Task: estimate the PBEsol result for As4 Ti3 in #220.
Answer: volume per atom 16.3 A^3/atom

Q: What does PET-OMAD-S (machine-learned potential) give for As1 Br1 Sr2 in #166 (+3.6% biaxial strain in the (0001) plane)?
A: The volume per atom is 33.2 A^3/atom.

Task: estimate the OFR2 result for Y3SiC in Pm-3m.
Answer: volume per atom 21.7 A^3/atom

Q: What does LDA give for In2 Sn2 Te5 in #164?
A: The volume per atom is 29.8 A^3/atom.

Task: estimate the HSE06 result for Co2 Fe8 Ga1 Sn1 in #139 (remark: doubtful: it relaxed to a cell whose proportions differ from the given one's by over 8%).
Answer: volume per atom 13.4 A^3/atom

Q: What does PBEsol give for GeC in Iba2?
A: The volume per atom is 11.4 A^3/atom.

Q: What does PBEsol give for fluorite-type platinum dialuminide in #225?
A: The volume per atom is 17.1 A^3/atom.
Experimentally, it has a volume of 17.20 Å³/atom (diffraction).

Q: What does PBEsol give for Ga1 Pd1 Sn1 in #216?
A: The volume per atom is 19.7 A^3/atom.

Task: estimate the HISS+SOC result for L12 Pt₃In.
Answer: volume per atom 15.9 A^3/atom
As measured, it has a volume of 15.86 Å³/atom (diffraction).

Task: estimate the HSE06 result for SrCa2Te3 in P-3m1.
Answer: volume per atom 34.1 A^3/atom

Task: estimate the PBEsol result for Ba2AsP7 in P1.
Answer: volume per atom 25.4 A^3/atom

Task: estimate the PBEsol result for rhombohedral aluminium carbide in #166 (+2% uniaxial strain along [11-20]).
Answer: volume per atom 11.6 A^3/atom
Measurements on unstrained Al4C3 (R-3m) find a volume of 11.42 Å³/atom (diffraction).